DFT (PBEsol) gives BaSrP2F10 (Imm2) (remark: doubtful: it relaxed to a cell whose proportions differ from the given one's by over 8%) a conduction-band effective mass of 1.85 m_0.

mBJ gives Na5BiO5 (C2/m) a conduction-band effective mass of 0.85 m_0.

BEEF-vdW predicts that GaAlPAs (P3m1) (biaxial ε∥ = -1.5%, (0001) plane) (remark: doubtful) has a conduction-band effective mass of 0.10 m_0.

r2SCAN meta-GGA gives Cs3RbOCl2 (Immm) a conduction-band effective mass of 0.46 m_0.

rVV10 gives CTe2 (Pbcn) (biaxial ε∥ = -2.4%, (001) plane) (remark: doubtful: the gap is so narrow that the bands may be inverted) a conduction-band effective mass of 0.53 m_0.

r2SCAN meta-GGA gives Cd2Hg2Zn4SeS7 (Pm) a conduction-band effective mass of 0.13 m_0.

r2SCAN meta-GGA predicts that C16H16N2Se4 (P-1) has a conduction-band effective mass of 2.13 m_0.

DFT (PBEsol) predicts that Fr3YLu2S6 (C2/m) (at 1 GPa) (remark: doubtful) has a conduction-band effective mass of 0.41 m_0.

rev-vdW-DF2 gives C16H22Br6F2As2Sn (P-1) (remark: doubtful: the cell isn't fully relaxed) a conduction-band effective mass of 1.62 m_0.

HSE06 hybrid DFT predicts that BaSr2MgAs2O (I4mm) (on the lattice of BaSr2MgSb2O) has a conduction-band effective mass of 0.11 m_0.

mTASK gives CdSiP2 chalcopyrite (-0.8% uniaxial deformation along [110]) a conduction-band effective mass of 0.34 m_0.

AK13 predicts that CdMg7S6Se2 (P3m1) has a conduction-band effective mass of 0.63 m_0.

DFT (PBEsol) predicts that Na4CdAs2 (R-3m) (+2.4% biaxial strain in the (0001) plane, other dimensions held) has a conduction-band effective mass of 0.14 m_0.

HSE06 hybrid DFT predicts that Na2GeN2 (C2/m) has a conduction-band effective mass of 0.33 m_0.

HSE06 hybrid DFT gives AlN (Fm-3m) (-1% uniaxial deformation along [110]) a conduction-band effective mass of 0.38 m_0.

HSE06+D3 gives C4H4Cl2 (P-1) a conduction-band effective mass of 1.31 m_0.

r2SCAN+rVV10 gives Nb2Co2GaBi (I-42d) (remark: doubtful) a conduction-band effective mass of 1.26 m_0.

DFT (PBEsol) gives LiCd2InSe4 (I-42m) a conduction-band effective mass of 0.13 m_0.

rev-vdW-DF2 gives Cu4Sb4Se3STe4 (Pm) (-1% biaxial strain in the (001) plane) a conduction-band effective mass of 0.10 m_0.

SCAN gives Mg8SeTe7 (Pmm2) a conduction-band effective mass of 0.22 m_0.

DFT (PBEsol) predicts that SnCdSe2 (P3m1) has a conduction-band effective mass of 0.21 m_0.

MGGAC predicts that Se3Te2 (Cc) ((001) plane strained biaxially by +3.6%, remaining dimensions unchanged) has a conduction-band effective mass of 0.58 m_0.

DFT (PBEsol) gives NaYIn2I6 (R3) a conduction-band effective mass of 1.39 m_0.

DFT (PBEsol) gives ZnO (P3m1) (uniaxially strained by +2.4% along [11-20], zero transverse strain) a conduction-band effective mass of 0.11 m_0. Experiment gives unstrained ZnO (P63mc) an electron mass of 0.3 m_e.